LC-ωPBE run on c-Zr₃N₄, at the r²SCAN equilibrium geometry finished: computed direct band gap = 6.31 eV; vs experiment: band gap = 1.6 eV (cubic (c-Zr3N4))
G0W0@PBE run on vacancy-ordered double perovskite Rb₂TeBr₆, using the r2SCAN-rVV10 relaxed structure finished: computed direct band gap = 3.45 eV
HSEsol run on chalcopyrite LiInTe2 (space group I-42d) finished: computed direct band gap = 2.31 eV; vs experiment: band gap = 1.46 eV (chalcopyrite)
LC-ωPBE run on chalcopyrite SnZnAs₂, using the r2SCAN-rVV10 relaxed structure finished: computed direct band gap = 4.85 eV; vs experiment: band gap = 0.7 eV
TASK run on InCsCl₃ (space group I4/m, #87), using the r2SCAN-rVV10 relaxed structure finished: computed direct band gap = 2.83 eV; vs experiment: optical gap = 3.0 eV (charge-ordered distorted double perovskite, 300 K, optical absorbance)
G0W0@r2SCAN run on paraelectric SbSI (space group Pnma), on the r2SCAN+rVV10 structure finished: computed direct band gap = 2.57 eV; vs experiment: smallest direct gap = 1.88 eV (paraelectric, along c, 298 K, E parallel to c, absorption edge)
HSE06 run on beta-GeS₂ (space group P2₁/c, #14) finished: computed direct band gap = 3.54 eV
DD-RSH-CAM run on marcasite-type RuSb₂, at the r²SCAN equilibrium geometry finished: computed direct band gap = 0.72 eV; vs experiment: smallest direct gap = 0.79 eV (orthorhombic marcasite-type, single crystal, along c, infrared reflectivity)
revPBE+D3 run on ZrGeTe₄ (space group Cmc2₁, #36) finished: computed direct band gap = 0.12 eV
B3LYP run on bismuthinite (Bi₂S₃), using the r2SCAN-rVV10 relaxed structure finished: computed direct band gap = 2.41 eV; vs experiment: Bi2S3 (Pnma): smallest direct gap = 1.7 eV (electrodeposited film)
HSE06+D3 run on Ca10Ge16B6O51 (space group Pba2) finished: computed direct band gap = 5.18 eV
r2SCAN0 run on GaDy₄SbS₉ (space group Aea2, #41) (remark: 4f levels left out) finished: computed direct band gap = 4.12 eV; vs experiment: band gap = 2.58 eV (orthorhombic)